Simulation summary

Task: estimate the LDA result for PdNi4In [P-6m2].
Answer: magnetization M 0.1 μB/atom

Task: estimate the PBEsol+DMFT result for GdNi2P2 [I4/mmm] (+0.8% uniaxial strain along [100]) (remark: 4f levels left out).
Answer: calculated VBM–CBM gap 0.0 eV

Q: What does PBEsol+SOC give for hcp Co [P63/mmc] (spins up-up-down-down)?
A: The mean density of states in a window of roughly ±0.4 eV centred on EF is 1.577 states/eV per atom, the max. atomic spin moment ms is 1.354 μ_B, the magnitude of the largest atomic orbital magnetic moment is 0.062 μ_B and the E − E(parallel-spin start) is 114.0 meV per Co atom.
Experiment gives Co (P63/mmc) an ordered moment of 1.71 μB (powder, for Co).

Q: What does HSE06 give for Au5Zn3 [P4/mmm]?
A: The calculated VBM–CBM gap is 0.0 eV.

Q: What does rev-vdW-DF2 give for cubic GeS [Fm-3m] (at 2 GPa) (remark: doubtful)?
A: The single-crystal elastic constant C12 is 9.45 GPa and the ν (Hill average) is 0.209.

Q: What does PBEsol+SOC give for UIr [P21/c] (+4.5% uniaxial strain along [010]) (remark: doubtful)?
A: The mean density of states in a window of roughly ±0.4 eV centred on EF is 2.415 states/eV per atom, the max. atomic spin moment ms is 0.940 μ_B and the magnitude of the largest atomic orbital magnetic moment is 0.982 μ_B.
In experiments on unstrained UIr (P21/c), the ordered moment is 0.6 μB (for U).

Q: What does rMGGAC give for HfCuSiAs [P4/nmm] (+1.5% shear strain between [001] and [100]) (remark: doubtful: the run may have ended in a false, metastable or unconverged electronic or spin state)?
A: The mean density of states in a window of roughly ±0.2 eV centred on EF is 0.152 states/eV per atom.

Task: estimate the PBEsol result for Li2PtH6 [Fm-3m].
Answer: mean atomic volume 8 Å³/atom

Task: estimate the vdW-DF2 result for Mg2AgBr5 [Cmcm].
Answer: mean atomic volume 30 Å³/atom

Task: estimate the rVV10 result for C6H9FO4 [P212121] (at 4 GPa).
Answer: mean atomic volume 7 Å³/atom
As measured, C6H9FO4 (P212121) at ambient pressure has a volume of 8.98 Å³/atom (150 K, diffraction).

Q: What does HSE06 give for AlCrRh4Ga2 [P4/mmm] (at 3 GPa)?
A: The magnetization M is 0.0 μB/atom.

Task: estimate the HSE06 result for AuSbS [C2/m] (remark: doubtful: it includes the strain energy of another functional's geometry).
Answer: enthalpy of formation -0.1 eV atom⁻¹